First-principles data

formula & symmetry & system & functional & remark & result & experiment \\
\hline
monoclinic MgZn₃Si₂O₈ & No. 5 & - & r2SCANh & - & theoretical width of the largest electronic gap close to E_F 4.618 eV; theoretical energy separation between the highest filled and lowest empty states 4.618 eV & - \\
hexagonal WAl₅ & No. 182 & - & r2SCAN+SOC & - & electronic density of states near the Fermi level (within about 0.4 eV) 0.177 states/eV per atom & - \\
tetragonal TaPd₉Ga₂ & No. 123 & neutral palladium on the gallium site, 48-atom supercell & HSE06 & - & electronic density of states near the Fermi level (within about 0.4 eV) 0.351 states/eV per atom & - \\
Ra2CaPtO6 & Fm-3m & N substituting for O, 1 in 24 & PBEsol & - & electronic density of states near the Fermi level (within about 0.4 eV) 0.627 states/eV per atom & - \\
tetragonal Ti₂Si & No. 140 & silicon-site zinc, site fraction 1/8 & HSE06 & - & electronic density of states near the Fermi level (within about 0.4 eV) 0.459 states/eV per atom & - \\
monoclinic La₂ZnTiO₆ & No. 14 & (010) slab, 8.4-Å-thick slab & HSE12s & doubtful: it includes the strain energy of another functional's geometry & γ_surf 1.13 J/m^2 & - \\
tetragonal ZrIr₂Ni & No. 123 & nickel-site silver, site fraction 1/8 & HSE06 & - & electronic density of states near the Fermi level (within about 0.4 eV) 0.595 states/eV per atom & - \\
trigonal Ru₂CoAl₃ & No. 164 & - & HSE06 & - & electronic density of states near the Fermi level (within about 0.4 eV) 0.307 states/eV per atom & - \\
monoclinic SrAl₄O₇ & No. 15 & strontium-site vanadium, site fraction 1/4 & r2SCAN & - & M_tot per cell 3 μB; maximum local spin moment 2.514 μB & - \\
orthorhombic Fr₂Ga₃ & No. 69 & gallium-site tin (5-fold site), site fraction 1/18 & mBEEF & doubtful: it includes the strain energy of another functional's geometry & substitution energy 0.30 eV & - \\
rhombohedral Cu₂SnCl₆ & No. 146 & two-dimensional crystal, 4-layer & TASK & - & theoretical band gap 1.17 eV & - \\
monoclinic Au₂Ag₃ & No. 12 & neutral boron at an interstitial site, 30-atom supercell & r2SCAN & - & electronic density of states near the Fermi level (within about 0.4 eV) 0.272 states/eV per atom & - \\
SrCaBi6 & P4/mmm & Y substituting for Sr, 1 in 4 & HSE12s & doubtful & electronic density of states near the Fermi level (within about 0.4 eV) 0.491 states/eV per atom & - \\
monoclinic Ca₃Mg₂Ga₄ & No. 12 & (010) slab, 9.0-Å-thick slab & r2SCAN & - & γ_surf 0.85 J/m^2 & - \\
trigonal HfTaN₂ & No. 164 & - & LDA & - & electronic density of states near the Fermi level (within about 0.2 eV) 0.418 states/eV per atom; average Fermi velocity 4.819 10⁵ m/s & - \\
monoclinic Ba₃HfZr₂P₆ & No. 12 & - & r2SCAN & - & incompressibility 76 GPa & - \\
tetragonal Pt₃Au & No. 123 & - & r2SCAN+rVV10 & - & electronic density of states near the Fermi level (within about 0.4 eV) 1.180 states/eV per atom & - \\
monoclinic Cd₄ZnTe₅ & No. 8 & neutral vacant cadmium site (site 4 of 4), 30-atom supercell & r2SCAN & - & mean outward displacement of first-shell atoms from the defect site -0.232 Å; maximum change in position of a host atom 0.316 Å & - \\
tetragonal AgHg₂AlSe₄ & No. 121 & (100) slab, 15.0-Å-thick slab & PBEsol & - & ionization potential (IP) 5.91 eV & - \\
Nb & Fd-3m & (111) surface, 11.0 Å film & WC & - & theoretical band gap 0.00 eV & bulk Nb (Im-3m): band gap = 0 eV (a metal, no gap) \\
RhClI2 & C2/m & - & PBEsol+DMFT & - & largest paramagnetic-state d-shell local moment at long times 0.021 μB; max. instantaneous d moment 1.134 μB & - \\
alpha-CuAlBr₄ & - & (101) slab, 10.0-Å-thick slab & HSE12 & - & theoretical band gap 4.71 eV & bulk CuAlBr4 (P-42c): optical gap = 4.39 eV (powder, diffuse reflectance onset) \\
Sc5Ag4Zn & P4/mmm & (101) surface, 6.6 Å film & r2SCAN & - & work function Φ 3.36 eV & - \\
hexagonal Sc₁₀As₃Se₃ & No. 189 & neutral arsenic on the scandium site (5-fold site), 32-atom supercell & LDA & - & electronic density of states near the Fermi level (within about 0.4 eV) 0.771 states/eV per atom & - \\